DFT results

Within HSE06, Sr2BaO3 (space group P-3m1) is found to have a calculated smallest direct band-gap energy E_g,dir of 4.15 eV.

Within r2SCAN, HgNa3F7 (space group Cm) is found to have a formation energy per atom of -2.08 eV atom⁻¹.

Within r2SCAN, VTi3C2Sb2 (space group P3m1) is found to have a formation energy per atom of -0.68 eV atom⁻¹.

Within r2SCAN, the (101) surface of Y2GeAs (space group Cmcm) is found to have an electron work function of 3.59 eV.

NaAgCl4 (space group P21/c) was studied in HSE06, where its calculated VBM–CBM gap equals 1.89 eV.

Cu2InGaSe4 (space group I-42m) was studied in r2SCAN, where its formation energy per atom equals -0.56 eV atom⁻¹.

Ni3Tl2S2 (space group R-3m) was studied in r2SCAN+rVV10, where its mass density equals 9.08 g/cm^3, its energy relative to competing phases equals -12 meV/atom, its cohesive energy equals 3.99 eV atom⁻¹ and its DOS(E_F) equals 0.55 per eV per atom.

Within HSE06+D3, GaCdSbTe (space group R3m) is found to have an atomic volume of 30.3 A^3/atom.

Within r2SCAN+rVV10, ordered CdSe0.2S0.8 (space group R3m) is found to have a modulus of rigidity of 16 GPa and a tensile modulus of 43 GPa.

Ti2NbZn (space group I4/mmm) was studied in Meep, on r2SCAN+rVV10, where its dense-line contrast of the mask equals 94.3 % and its best focus (BF) difference between two pitches on the photomask equals 9.6 nm.

Within r2SCAN, In6Si2O7 (space group P-3) is found to have a modulus of rigidity of 12 GPa and a tensile modulus of 32 GPa.

Within r2SCAN, BiCuPdS3 (space group P212121) is found to have a formation energy per atom of -0.44 eV atom⁻¹.

TiS (space group P63/mmc) was studied in r2SCAN+rVV10, for the best-conducting or the mean polarisation (remark: above a zero of ε1 at 3.55 eV that is too damped to count), where its energy ħω_pl of the lowest plasma resonance (highest-conductivity or mean polarisation) equals 21.60 eV.

Within AMSET without the carriers' screening of phonons (r2SCAN's bands fitted to HSE06's, with spin-orbit coupling), InZnAsS (space group R3m) is found to have a fraction of hole scattering due to polar phonons in the pure crystal at 600 K of 92 %, an AMSET p-type PF_best/PF_worst at 600 K and the optimal doping for the best axis of 26.9, a doping-optimised p-type AMSET power factor along the most favourable axis at 600 K of 14.4 μW/(cm K²), a σ (p = 10¹⁹ cm⁻³, 600 K, AMSET) of 55 S/cm and a hole drift mobility μ computed using AMSET at a carrier density of 10¹⁹ cm⁻³ and 600 K of 34 cm²/Vs.

Al3Mn (space group I4/mmm) was studied in r2SCAN+rVV10, with independent particles, where its k (film, λ = 365 nm) equals 3.35 and its index of refraction of the film at 365 nm equals 2.75.

Within HSE06, ScGa3N4 (space group Cm) is found to have a calculated VBM–CBM gap of 3.37 eV.

Within r2SCAN, CuAgSe3 (space group C2/c) is found to have a net magnetization of 0.00 Bohr magnetons per atom.

Within r2SCAN+rVV10, MgAl2S4 (magnesium thioaluminate) (space group P-3m1) is found to have a formation energy per atom of -1.38 eV atom⁻¹.

Within r2SCAN, the (001) Pd2Te surface (space group Pnma) is found to have a surface energy σ of 0.54 J/m^2.

ScAg2Al (space group Fm-3m) was studied in r2SCAN, where its bulk elastic modulus equals 105 GPa.

Within r2SCAN, Fe3S (space group I-4) is found to have a modulus of rigidity of 36 GPa and a tensile modulus of 99 GPa. When Fe3S (I-4) is measured, the shear modulus is 46 GPa (tetragonal, magnetic, powder, 300 K, NRIXS with equation of state).

ordered HfGe0.5Si1.5 (space group C2221) was studied in time-dependent r2SCAN, where its main EELS peak energy (TDDFT) equals 19.1 eV.

Ba2WO5 (space group Pnma) was studied in r2SCAN with independent particles and HSE06's gap, where its constringence equals 29.8, its spread of the absorption onset energy E_onset between polarisations equals 0.09 eV, its high-frequency dielectric constant ε_∞ in the independent-particle approximation equals 4.24, its theoretical maximum solar cell efficiency for a film 500 nm thick equals 0.0 % and its absorption coefficient at 589 nm equals 0.00 per μm.

Within r2SCAN+rVV10, Be2MgTe3 (space group Cc) is found to have a modulus of rigidity of 27 GPa and a tensile modulus of 69 GPa.